DFT results

ZrTaC2 (P4/mmm, tetragonal) was studied in DFT-PBEsol, where its volume per atom equals 11.7 A^3/atom.
L12 TiZn3 was studied in LAK, where its DOS within ~0.2 eV of E_F equals 0.741 states/eV per atom and its mean Fermi velocity ⟨v_F⟩ equals 3.881 10⁵ m/s.
hcp zinc metal (P63/mmc, hexagonal) was studied in DFT-r2SCAN, where its volume per atom equals 14.2 A^3/atom. In experiments on it, the volume is 15.21 Å³/atom (diffraction).
antifluorite dimagnesium silicide (+3% uniaxial strain along [001], other dimensions held) was studied in PW91, where its computed lowest direct bandgap equals 1.634 eV. In the lab, unstrained Mg2Si (Fm-3m) shows a smallest direct gap of 2.17 eV (roughly, at 77 K, by reflectivity).
CdMg2N2 (P-3m1) was studied in PBE+D3, where its computed band gap E_g equals 0.21 eV.
Within DFT-PBEsol, La3ScN (Pm-3m) is found to have a softest optical mode frequency at q = 0 (negative if unstable) of 74.80 cm-1.
NaCl-type scandium monoarsenide (+2.4% biaxial strain in the (001) plane) was studied in DFT-r2SCAN, where its DOS within ~0.2 eV of E_F equals 0.106 states/eV per atom, its polarization-averaged intraband plasma energy equals 2.370 eV, its in-plane Drude plasma frequency equals 2.303 eV, its Drude plasma frequency for light polarized along c equals 2.498 eV, its ρ × λ (directional average) equals 59.37 10⁻¹⁶ Ω m² and its in-plane ρλ product equals 62.39 10⁻¹⁶ Ω m².
ordered In0.5Sc0.5N (R3m, rhombohedral) (on the lattice of InAlN2) was studied in DFT-PBEsol, where its mean nearest-neighbour (NN) spacing equals 2.013 Å and its ⟨d_NN⟩ (Sc site, 4-fold coordination) equals 2.002 Å.
Within HSE06@PBE, CuAu-type In0.5Ga0.5P (-1% biaxial strain in the (001) plane) is found to have a computed band gap E_g of 1.79 eV. Measurements on unstrained In0.5Ga0.5P (alloy, F-43m) find a band gap of 1.85 eV (direct).
graphite (carbon) (P63/mmc, hexagonal) (-0.5% biaxial strain in the (0001) plane) was studied in HSE03, where its computed band gap E_g equals 0.00 eV. In experiments on unstrained C (graphite, P63/mmc), the band gap is 0.0 eV (0 K).
4H-zinc monosulfide (started as P63mc) was studied in DFT-PBEsol, where its Hill shear modulus equals 34.40 GPa, its E_Hill equals 90.10 GPa, its energy relative to zinc blende equals 1.57 meV per atom, its ν_VRH equals 0.309 and its polycrystalline longitudinal sound velocity equals 5.446 km s⁻¹. Experimentally, ZnS (F-43m) has a Poisson's ratio of 0.318 (isotropic average of measured elastic constants). Experimentally, ZnS (cubic, F-43m) has a shear modulus of 31.5 GPa. Experimentally, ZnS (phase not stated) has a Young's modulus of 74 GPa (standard grade). Experimentally, ZnS (sphalerite, F-43m) has a longitudinal speed of sound of 5.38 km/s.
Within DFT-PBE, ordered Ge0.25Si0.75 (P3m1, trigonal) (-1.5% uniaxial strain along [0001], other dimensions held) is found to have a harmonic average of the effective mass of holes over crystal directions of 0.210 m0.
InBN2 (P-4m2, tetragonal) was studied in PET-MAD-S 1.6 (machine-learned potential), where its volume per atom equals 9.9 A^3/atom.
face-centered cubic lanthanum metal was studied in DFT-PBE, where its volume per atom equals 36.8 A^3/atom. Experimentally, it has a volume of 37.13 Å³/atom (diffraction).
Within DFT-r2SCAN, ordered In0.5Ga0.5N (P3m1, trigonal) is found to have a heat of formation of -0.28 eV atom⁻¹.
Within DFT-PBEsol, Al2GaN3 (I4/mmm, tetragonal) is found to have a K_0 of 253 GPa.
ZrC2 (P6/mmm, hexagonal) was studied in DFT (LDA), where its computed band gap E_g equals 0.00 eV.
Within PET-OMat-S (machine-learned potential), HfTiGe (R3m, rhombohedral) is found to have a C11 of 107.5 GPa, a C12 of 108.4 GPa, a C13 of 79.88 GPa, a C33 of 170.7 GPa and a C44 of 73.11 GPa.
TiS (P-6m2) was studied in DFT-PBEsol, where its length of lattice vector a equals 3.222 Å, its lattice parameter c equals 3.186 Å, its crystal density equals 4.635 g cm⁻³ and its mean nearest-neighbour (NN) spacing equals 2.449 Å. Experiment gives TiS (P-6m2) a = 3.287, c = 3.21 Å (powder). Experiment gives TiS (rhombohedral, high temperature form) a density of 4.5 g/cm³.
yttrium hypocarbide (R-3m, rhombohedral) (+1.5% uniaxial strain along [0001]) was studied in DFT (LDA), where its DOS within ~0.2 eV of E_F equals 0.932 states/eV per atom and its mean Fermi velocity ⟨v_F⟩ equals 2.378 10⁵ m/s.
Ag2InAu (P4/mmm, tetragonal) was studied in PBE+SOC, where its DOS within ~0.2 eV of E_F equals 0.288 states/eV per atom and its mean Fermi velocity ⟨v_F⟩ equals 11.66 10⁵ m/s.
Within SevenNet-0 (machine-learned potential), CsCl-type PdIn is found to have a volume per atom of 18.1 A^3/atom.
Within DFT-PBE, MoVN2 (P-6m2, hexagonal) is found to have a heat of formation of -0.84 eV atom⁻¹.
Within DFT-PBEsol, cubic perovskite potassium vanadium trifluoride (remark: not the ground state) is found to have a largest single-site spin moment (m_max) of 2.553 Bohr magnetons.